Computed values

According to DFT-r2SCAN, IrAl8 (I4/mmm) (-1.5% (110) biaxial strain) has a cell volume per atom of 15 Å^3/atom.
According to DFT-r2SCAN, Ta2Ir5Mn (Amm2) has a cell volume per atom of 15 Å^3/atom.
At the DFT-HSE06 level, CsRb2Ag3BiSb (R3m) shows a cell volume per atom of 37 Å^3/atom.
According to BEEF-vdW, Pb2In2S3Po2 (P-3m1) (+2.4% (0001) biaxial strain) has a cell volume per atom of 31 Å^3/atom.
At the MACE-MPA-0 (machine-learned potential) level, SiSn (Fm-3m) shows a cell volume per atom of 22 Å^3/atom.
At the DFT-PBEsol level, HfTiP (P-62m) shows a cell volume per atom of 16 Å^3/atom.
At the DFT (LDA) level, FeCoAl2 (I41/amd) shows a cell volume per atom of 11 Å^3/atom.
At the DFT-r2SCAN level, ordered La2Fe2Al0.5Ga0.5 (C2) (remark: doubtful) shows a cell volume per atom of 22 Å^3/atom.
According to rev-vdW-DF2, cobalt(III) chloride (CoCl3) (P-31m) has a cell volume per atom of 20 Å^3/atom.
At the MEAM (force field) level, rock-salt NbC (Fm-3m) (-1.6% biaxial strain in the (110) plane) shows a cell volume per atom of 12 Å^3/atom. When unstrained NbC (Fm-3m) is measured, the volume is 11.16 Å³/atom (diffraction).
According to DFT-HSE06, Ta5Mn4Co (P4/mmm) has a cell volume per atom of 14 Å^3/atom.
According to SevenNet-l3i5 (machine-learned potential), Cd5Hg2S7 (R3m) has a cell volume per atom of 26 Å^3/atom.